Computed values

| formula | space group | expt. | functional | cell volume per atom [A^3/atom] |
|---|---|---|---|---|
| Mn8FeNi3As4 | P-43m | - | PET-OMat-S (machine-learned potential) | 12.1 |
| LaGa2Si2 | P-3m1 | - | DFT-HSE06 | 21.8 |
| CsKNa2Se2 | #99 | - | vdW-DF3-opt2 | 31.0 |
| ScCo | Pm-3m | volume = 15.55 Å³/atom (diffraction) | r²SCAN+rVV10 | 15.3 |